| Crystal | Space group | System | Functional | Average volume per atom [Å3/atom] | measured |
|---|---|---|---|---|---|
| B2 RuTa | Pm-3m | - | DFT (PBEsol) | 15.5 | volume 16.19 Å³/atom (diffraction) |
| Sn$_{3}$S$_{4}$Se$_{2}$ | P$\bar{3}$m1 | +0.75% biaxial strain in the (0001) plane | MACE-MPA-0+D3(BJ) (machine-learned potential) | 23.9 | - |